DFT results

## NiRuSi (space group P4/nmm, No. 129), using the PtNiSi cell parameters
optB88-vdW results
density of states within about 0.2 eV of the Fermi energy: 1.134 states/eV per atom
spin polarisation near the Fermi level: -22.21 %
highest spin moment of any atom: 0.621 μ_B

## Sn<sub>2</sub>PdAu<sub>4</sub>Ag (space group Pmm2, No. 25)
PBEsol results
density of states within about 0.2 eV of the Fermi energy: 0.317 states/eV per atom

## Sn<sub>3</sub>Pd<sub>2</sub>RhY<sub>2</sub>La (space group Amm2, No. 38)
LDA results
density of states within about 0.2 eV of the Fermi energy: 0.493 states/eV per atom

## Ti3Pd5 (space group P4/mmm), +2.4% uniaxial strain along [100], other dimensions held
AM05 results
density of states within about 0.2 eV of the Fermi energy: 0.715 states/eV per atom

## Ca3Ga4Si2 (space group C2/m), +2% uniaxial strain along [100]
r²SCAN results
density of states within about 0.2 eV of the Fermi energy: 0.262 states/eV per atom
E<sub>strained</sub> − E<sub>unstrained</sub>: 2.130 meV atom⁻¹
applied uniaxial stress (σ > 0 for tension): 1.635 GPa

## OsKOCl<sub>4</sub> (space group C2/m, No. 12), +1.6% strain along the [010] axis, no transverse cell relaxation
r2SCAN+D3(BJ) results
density of states within about 0.2 eV of the Fermi energy: 0.530 states/eV per atom
spin polarisation near the Fermi level: -66.61 %
E<sub>strained</sub> − E<sub>unstrained</sub>: 3.943 meV atom⁻¹
applied uniaxial stress (σ > 0 for tension): 3.557 GPa

## In<sub>2</sub>AlPdRh<sub>2</sub>Zr<sub>3</sub> (space group Amm2, No. 38)
r²SCAN results
density of states within about 0.2 eV of the Fermi energy: 0.488 states/eV per atom

## L12 Ni<sub>3</sub>Sn
LDA results
density of states within about 0.2 eV of the Fermi energy: 0.655 states/eV per atom
average Fermi velocity: 1.599 10⁵ m/s
Voigt–Reuss–Hill shear modulus: 95.72 GPa
aggregate Young's modulus Y (VRH): 249.3 GPa
elastic constant C<sub>11</sub>: 305.8 GPa
elastic constant C<sub>12</sub>: 162.4 GPa

## Al<sub>2</sub>ZnLaGe (space group I4mm, No. 107)
r²SCAN results
density of states within about 0.2 eV of the Fermi energy: 0.490 states/eV per atom

## Co<sub>2</sub>Fe<sub>3</sub> (space group C2/c, No. 15)
HSEsol results
density of states within about 0.2 eV of the Fermi energy: 0.823 states/eV per atom

## Co<sub>7</sub>Rh (space group Fm-3m, No. 225)
SOGGA results
density of states within about 0.2 eV of the Fermi energy: 1.249 states/eV per atom
spin polarisation near the Fermi level: -59.29 %
highest spin moment of any atom: 1.793 μ_B

## Ti<sub>3</sub>C<sub>2</sub>N (space group Immm, No. 71)
AM05 results
density of states within about 0.2 eV of the Fermi energy: 0.265 states/eV per atom

## Sn2S3Te (space group P3m1), -3% uniaxial strain along [1-100]
rMS-RPBEl results
density of states within about 0.2 eV of the Fermi energy: 0.275 states/eV per atom

## PtNi (space group Amm2, No. 38)
BLYP results
density of states within about 0.2 eV of the Fermi energy: 1.644 states/eV per atom
spin polarisation near the Fermi level: -71.74 %
highest spin moment of any atom: 0.812 μ_B
measured: Ni0.5Pt0.5 (alloy, Fm-3m): ordered moment 0.28 μB (for Ni, magnetic diffuse neutron scattering)

## δ-WN (space group P-6m2), +3% uniaxial strain along [0001]
r²SCAN results
density of states within about 0.2 eV of the Fermi energy: 0.517 states/eV per atom
average Fermi velocity: 7.216 10⁵ m/s
E<sub>strained</sub> − E<sub>unstrained</sub>: 12.98 meV atom⁻¹
applied uniaxial stress (σ > 0 for tension): 15.37 GPa

## Ir<sub>2</sub>Ti<sub>2</sub>Lu (space group I4/mmm, No. 139)
WC results
density of states within about 0.2 eV of the Fermi energy: 0.917 states/eV per atom

## β-plutonium(III) oxide, under uniaxial strain of +2.4% in the [11-20] direction
SOGGA11 results
remark: doubtful
density of states within about 0.2 eV of the Fermi energy: 1.817 states/eV per atom
spin polarisation near the Fermi level: 100 %

## SnRu<sub>4</sub>Nb<sub>3</sub> (space group R-3m, No. 166)
vdW-DF3-opt2 results
remark: doubtful: the average over energy may be far from the value at the Fermi level itself, and can even change the other way
density of states within about 0.2 eV of the Fermi energy: 1.260 states/eV per atom

## Fe<sub>2</sub>CaSi<sub>2</sub> (space group I4/mmm, No. 139)
LDA results
density of states within about 0.2 eV of the Fermi energy: 0.874 states/eV per atom
highest spin moment of any atom: 0.000 μ_B

## ZnLaCa (space group I4mm, No. 107), under uniaxial strain of +1.6% in the [100] direction
HSE06 results
density of states within about 0.2 eV of the Fermi energy: 0.752 states/eV per atom
average Fermi velocity: 3.492 10⁵ m/s

## V<sub>2</sub>WC (space group Cmcm, No. 63), using the NbV<sub>2</sub>C cell parameters
r²SCAN results
density of states within about 0.2 eV of the Fermi energy: 0.464 states/eV per atom

## RuNiZr<sub>2</sub> (space group Pmc2<sub>1</sub>, No. 26)
PBEsol results
density of states within about 0.2 eV of the Fermi energy: 0.577 states/eV per atom

## MnCo2Ge (space group Fm-3m), +1% biaxial strain in the (111) plane
rVV10 results
density of states within about 0.2 eV of the Fermi energy: 0.324 states/eV per atom
average Fermi velocity: 4.997 10⁵ m/s
spin polarisation near the Fermi level: 99.02 %
highest spin moment of any atom: 2.962 μ_B
measured: unstrained MnCo2Ge (Fm-3m): ordered moment 3.61 μB (for Mn, spin moment, neutron scattering)

## CdAuLaCa (space group F-43m, No. 216)
HSEsol results
density of states within about 0.2 eV of the Fermi energy: 0.550 states/eV per atom
average Fermi velocity: 5.085 10⁵ m/s

## NiCoFe<sub>5</sub> (space group R3m, No. 160), +4.5% isotropic strain within the (10-10) plane
r²SCAN results
density of states within about 0.2 eV of the Fermi energy: 0.666 states/eV per atom
spin polarisation near the Fermi level: -61.54 %
highest spin moment of any atom: 2.780 μ_B

## ordered Hf<sub>0.5</sub>ZrTi<sub>0.5</sub>N (space group Pm, No. 6)
r²SCAN results
density of states within about 0.2 eV of the Fermi energy: 0.430 states/eV per atom

## palladium silicide (Pd<sub>2</sub>Si) (space group P-62m, No. 189)
AM05 results
density of states within about 0.2 eV of the Fermi energy: 0.210 states/eV per atom

## ordered ReSSe<sub>0.5</sub>Te<sub>0.5</sub> (space group Pm, No. 6)
OFR2 results
density of states within about 0.2 eV of the Fermi energy: 0.326 states/eV per atom

## Co3CuAl4 (space group P2/m), +1.2% uniaxial strain along [001]
r²SCAN results
density of states within about 0.2 eV of the Fermi energy: 0.496 states/eV per atom
E<sub>strained</sub> − E<sub>unstrained</sub>: 1.347 meV atom⁻¹
applied uniaxial stress (σ > 0 for tension): 3.115 GPa

## CoFe (space group C2/m)
PBEsol results
density of states within about 0.2 eV of the Fermi energy: 1.762 states/eV per atom
average Fermi velocity: 2.273 10⁵ m/s
spin polarisation near the Fermi level: 21.99 %
highest spin moment of any atom: 0.463 μ_B
measured: CoFe (CuZn type, Pm-3m): ordered moment 3 μB (for Fe, ordered state)

## Ag2Cu2Al (space group Imm2), -2% uniaxial strain along [100]
r²SCAN results
density of states within about 0.2 eV of the Fermi energy: 0.259 states/eV per atom
applied uniaxial stress (σ > 0 for tension): -0.987 GPa

## Ti4GaC2S (space group P-6m2)
SG4 results
density of states within about 0.2 eV of the Fermi energy: 0.286 states/eV per atom